{"compound": "Sr3CdFe2O6", "space_group": "C2/m", "system": "+1.6% biaxial strain parallel to (100)", "method": "SCAN", "computed energy band gap [eV]": 0.00}
{"compound": "Mo2Ag2Cu", "space_group": "I4mm", "method": "DFT-PBE", "formation energy from the elements [eV atom⁻¹]": 0.40}
{"compound": "AgFe2Co3O8", "space_group": "R3m", "method": "DFT-r2SCAN", "maximum local spin moment [Bohr magnetons]": 4.020}
{"compound": "Ba2SrTi3O9", "space_group": "Cmmm", "system": "-1.6% uniaxial strain along [100]", "method": "DFT-r2SCAN", "mean atomic volume [A^3/atom]": 12.4}
{"compound": "AuIn", "space_group": "Cmmm", "system": "at 6 GPa", "method": "DFT-PBE", "density of states within about 0.2 eV of the Fermi energy [states/eV per atom]": 0.260}
{"compound": "ZnAl2O4 spinel", "space_group": "Fd-3m", "experimental value": "volume = 9.44 Å³/atom (diffraction)", "method": "r2SCAN+D3(BJ)", "mean atomic volume [A^3/atom]": 9.3}
{"compound": "Ti7Cu3Al4", "space_group": "P4mm", "system": "-2% biaxial strain parallel to (001)", "method": "EAM (force field)", "mean atomic volume [A^3/atom]": 16.1}
{"compound": "ordered Sn0.375Ge0.625", "space_group": "P3m1", "method": "DFT-PBEsol", "cell length a [angstrom]": 4.241, "c [angstrom]": 13.92, "crystallographic density Dx [g/cm3]": 5.510, "mean nearest-neighbour (NN) spacing [angstrom]": 2.545, "smallest first-neighbour distance of germanium [angstrom]": 2.459, "longest center-to-vertex distance in the Ge coordination polyhedron [angstrom]": 2.631}
{"compound": "Al6MoO12", "space_group": "R-3", "method": "DFT-PBEsol", "low-frequency dielectric constant": 24.3}
{"compound": "Co2InSb", "space_group": "P21", "system": "uniaxial strain ∥ [001]: -0.75%", "method": "DFT (LDA)", "remark": "doubtful: the average over energy may be far from the value at the Fermi level itself, and can even change the other way", "density of states within about 0.2 eV of the Fermi energy [states/eV per atom]": 0.630}
{"compound": "NbSiC2", "space_group": "P63mc", "method": "PET-OMAD-S (machine-learned potential)", "mean atomic volume [A^3/atom]": 12.2}
{"compound": "Ni3Cu5", "space_group": "P2/m", "system": "+1.5% (010) biaxial strain, out-of-plane dimension fixed", "method": "revPBE", "computed energy band gap [eV]": 0.00}